* AgNCO (P21/m), Pt_Ag, site fraction 1/8: vdW-DF-cx net spin moment of the cell 0.996 μB, largest spin moment on one atom 0.382 μB
* rock-salt ytterbium phosphide, Va_Yb×, supercell of 32 atoms, under ytterbium-rich conditions: PET-OMat-S (machine-learned potential) defect formation energy 6.25 eV
* bismuth cobaltite (Pnma): HSE12+SOC calculated band gap 2.12 eV; vs experimental value: BiCoO3 (tetragonal perovskite, P4mm): band gap = 1.7 eV (powder, soft X-ray emission and absorption)
* hafnium germanate (C2/c), Ge_Hf×, supercell size: 24 atoms: r2SCAN calculated widest gap near the Fermi level 2.567 eV, calculated gap between filled and empty levels 2.567 eV
* Au2Cu3InSn6 (R-3), (11-20) surface, 11.2 Å film: HSE12s calculated band gap 0.00 eV
* (0 1 0)-oriented PdCrO4 surface (Cmmm), d_slab = 9.5 Å: AM05 (remark: doubtful: it includes the strain energy of another functional's geometry) surface energy 0.66 J/m2
* Mn5FeGe3 (P63/mcm): optB86b-vdW density of states within about 0.4 eV of the Fermi level 0.870 states/eV per atom, spin polarisation near the Fermi level -16.70 %, largest spin moment on one atom 2.593 μB
* NiAu4Ag (P4/mmm), He_i×, pure-element reservoirs, 24-atom supercell: PBEsol defect formation energy 3.74 eV
* NbSe5, I_Se (next to 1 Nb and 2 Se) in a sheet, site fraction 1/30: r2SCAN (remark: doubtful) work function 4.80 eV
* WMoS2Te2, Se_S (next to 1 Mo and 2 W) in a sheet, site fraction 1/12: PBEsol (remark: doubtful) ionization energy 4.49 eV
* Pd14ZnAs (Amm2): PBEsol density of states within about 0.4 eV of the Fermi level 1.171 states/eV per atom
* SrLa2Cu6 (P6/mmm): PET-OMAD-S (machine-learned potential) (remark: doubtful: it relaxed to a cell whose proportions differ from the given one's by over 8%) shear modulus (Hill average) 17.81 GPa, Young's modulus (Hill average) 48.61 GPa, elastic constant C11 104.3 GPa, elastic constant C12 65.38 GPa, elastic constant C13 46.67 GPa, elastic constant C33 56.88 GPa
* CoVO4 (C2/m), (100) surface, 5.5 Å film: LDA (remark: doubtful: it includes the strain energy of another functional's geometry) surface energy 1.05 J/m2
* Hf4Zr2C5 (R-3m), substitutional vanadium on the hafnium site (site 1 of 2), site fraction 1/12: HSE06 substitution energy -0.24 eV
* (1 0 1)-oriented Ge2Si surface (I41/amd), H-terminated 7.7 Å slab: LDA ionization energy 4.63 eV
* FeSbSe (P21/c): HSE06 calculated smallest direct gap 1.446 eV